First-principles data

Task: estimate the r2SCAN result for WCo5 [Cmmm, #65].
Answer: density of states within about 0.2 eV of the Fermi energy 0.869 states/eV per atom, near-E_F spin polarization -41.46 % and highest spin moment of any atom 1.690 μB

Task: estimate the PBEsol result for SrNiP6 [C2/m, #12].
Answer: density of states within about 0.2 eV of the Fermi energy 0.090 states/eV per atom

Q: What does rMS-RPBEl give for CuPdTi2 [Pm]?
A: The density of states within about 0.2 eV of the Fermi energy is 0.873 states/eV per atom and the Fermi velocity averaged over the Fermi surface is 2.903 10⁵ m/s.

Q: What does r2SCAN+SOC give for Ta3ZnN [Cmcm, #63]?
A: The density of states within about 0.2 eV of the Fermi energy is 0.323 states/eV per atom.

Q: What does r2SCAN give for Ir5Pt3Ni2 [Cm, #8] (Cm order with 55% unlike pairs)?
A: The density of states within about 0.2 eV of the Fermi energy is 1.208 states/eV per atom and the energy relative to the Cm ordering with 52% unlike pairs is 27.54 meV per atom.

Q: What does LDA give for Nb3B4 [Immm, #71] (+2% biaxial strain in the (100) plane, other dimensions held)?
A: The density of states within about 0.2 eV of the Fermi energy is 0.302 states/eV per atom, the strain energy is 17.52 meV per atom and the mean in-plane stress σ_∥ (positive = tensile) is 13.15 GPa.

Q: What does HLE17 give for tetra-auricupride (AuCu) (-3% biaxial strain in the (100) plane)?
A: The density of states within about 0.2 eV of the Fermi energy is 0.252 states/eV per atom and the Fermi velocity averaged over the Fermi surface is 13.23 10⁵ m/s.

Task: estimate the WC result for Mg2AlSi2 [Immm, #71].
Answer: density of states within about 0.2 eV of the Fermi energy 0.349 states/eV per atom

Task: estimate the r2SCAN result for Cr2MoVN4 [P-6m2].
Answer: density of states within about 0.2 eV of the Fermi energy 0.466 states/eV per atom

Q: What does PBEsol give for Mo2Cr3C2 [C2/m] (-1.2% uniaxial strain along [100]) (remark: doubtful: the average over energy may be far from the value at the Fermi level itself, and can even change the other way)?
A: The density of states within about 0.2 eV of the Fermi energy is 0.696 states/eV per atom.

Q: What does LDA give for Zr3ReAl3Si2 [P-62m, #189] (+3% uniaxial strain along [0001])?
A: The density of states within about 0.2 eV of the Fermi energy is 0.572 states/eV per atom.

Task: estimate the r2SCAN-L result for AgZrNO [P4/mmm].
Answer: density of states within about 0.2 eV of the Fermi energy 0.242 states/eV per atom and Fermi velocity averaged over the Fermi surface 5.778 10⁵ m/s

Experimentally, unstrained MnGe (B20, P213) has an ordered moment of 1.81 μB (for Mn, neutron powder diffraction).
Q: What does r2SCAN give for B20-type MnGe (-2% biaxial strain in the (111) plane)?
A: The density of states within about 0.2 eV of the Fermi energy is 0.468 states/eV per atom, the near-E_F spin polarization is -12.20 % and the highest spin moment of any atom is 2.777 μB.

Task: estimate the PBEsol result for Nb2CoIr [Pmn21, #31] (-4.5% biaxial strain in the (010) plane, other dimensions held).
Answer: density of states within about 0.2 eV of the Fermi energy 0.584 states/eV per atom, strain energy 125.5 meV per atom and mean in-plane stress σ_∥ (positive = tensile) -32.57 GPa

Task: estimate the PBEsol result for MgSc2Ni [P4/mmm, #123].
Answer: density of states within about 0.2 eV of the Fermi energy 0.802 states/eV per atom and Fermi velocity averaged over the Fermi surface 3.336 10⁵ m/s

As measured, unstrained Fe3Ga (Fm-3m) has an ordered moment of 2.5 μB (for Fe).
Task: estimate the PBEsol result for L12 Fe3Ga [Pm-3m] (-0.75% uniaxial strain along [111]).
Answer: density of states within about 0.2 eV of the Fermi energy 0.562 states/eV per atom, Fermi velocity averaged over the Fermi surface 2.647 10⁵ m/s, near-E_F spin polarization -2.46 %, highest spin moment of any atom 2.298 μB, magnetocrystalline anisotropy per atom (positive favours an easy axis over an easy plane) -0.004 meV per atom and MAE per unit volume (positive for easy-axis anisotropy) -0.059 MJ/m³

Task: estimate the PBEsol+D3 result for Sn2GeSiN4 [I-4, #82].
Answer: density of states within about 0.2 eV of the Fermi energy 0.082 states/eV per atom

Q: What does SOGGA give for TaB [Cmcm] (-0.5% biaxial strain in the (001) plane)?
A: The density of states within about 0.2 eV of the Fermi energy is 0.202 states/eV per atom, the Fermi velocity averaged over the Fermi surface is 6.774 10⁵ m/s, the strain energy is 1.171 meV per atom and the mean in-plane stress σ_∥ (positive = tensile) is -3.302 GPa.

In experiments on unstrained MnS2 (pyrite, Pa-3), the ordered moment is 5 μB (for Mn).
Q: What does HSE06 give for MnS2 [P-3m1, #164] (+3.6% biaxial strain in the (0001) plane, other dimensions held)?
A: The density of states within about 0.2 eV of the Fermi energy is 0.120 states/eV per atom, the near-E_F spin polarization is 99.97 % and the highest spin moment of any atom is 3.560 μB.

Task: estimate the HSE06 result for MoRuAl [P-6m2, #187].
Answer: density of states within about 0.2 eV of the Fermi energy 0.420 states/eV per atom and Fermi velocity averaged over the Fermi surface 7.329 10⁵ m/s

Task: estimate the LDA result for WAs2 [Cmc21, #36] (-1.5% uniaxial strain along [001]).
Answer: density of states within about 0.2 eV of the Fermi energy 0.220 states/eV per atom

Q: What does HISS give for CaIrO3 [P6322] (+1.5% biaxial strain in the (0001) plane, other dimensions held)?
A: The density of states within about 0.2 eV of the Fermi energy is 0.384 states/eV per atom, the strain energy is 4.479 meV per atom and the mean in-plane stress σ_∥ (positive = tensile) is 3.402 GPa.

Q: What does LDA give for Sn2TiTe2Se4 [C2/m, #12]?
A: The density of states within about 0.2 eV of the Fermi energy is 0.594 states/eV per atom.

Q: What does rMS-RPBEl give for Ag2Al [Cmmm, #65] (+0.5% uniaxial strain along [010])?
A: The density of states within about 0.2 eV of the Fermi energy is 0.254 states/eV per atom.

Q: What does PBEsol give for MoCr2Ge [Ama2, #40] (at 9 GPa)?
A: The density of states within about 0.2 eV of the Fermi energy is 0.680 states/eV per atom.

Task: estimate the r2SCAN+SOC result for Ta2In2C [R-3m, #166] (on the lattice of Zr2In2C).
Answer: density of states within about 0.2 eV of the Fermi energy 0.400 states/eV per atom

Q: What does r2SCAN give for Sc2CS [R-3m]?
A: The density of states within about 0.2 eV of the Fermi energy is 0.030 states/eV per atom.

Task: estimate the PBEsol result for KNbSe3 [Pm-3m, #221].
Answer: density of states within about 0.2 eV of the Fermi energy 0.490 states/eV per atom

Task: estimate the PBEsol result for HfFe4Cu [F-43m, #216].
Answer: density of states within about 0.2 eV of the Fermi energy 1.018 states/eV per atom, near-E_F spin polarization -14.84 %, G_VRH 98.81 GPa, VRH-averaged elastic modulus E 252.1 GPa, elastic stiffness c11 296.3 GPa and elastic stiffness c12 133.0 GPa

Q: What does PBEsol give for Mo5CuAl4 [P4/mmm, #123] (on the lattice of Ti5CuAl4)?
A: The density of states within about 0.2 eV of the Fermi energy is 0.826 states/eV per atom.

Task: estimate the HSE06 result for LuNbCo4 [F-43m, #216].
Answer: density of states within about 0.2 eV of the Fermi energy 0.538 states/eV per atom

Task: estimate the HSE06 result for TaRh2Al [P4/mmm, #123] (-3% uniaxial strain along [110], other dimensions held).
Answer: density of states within about 0.2 eV of the Fermi energy 0.354 states/eV per atom, Fermi velocity averaged over the Fermi surface 8.191 10⁵ m/s, strain energy 16.50 meV per atom and stress along the uniaxial loading direction (positive for tension) -12.70 GPa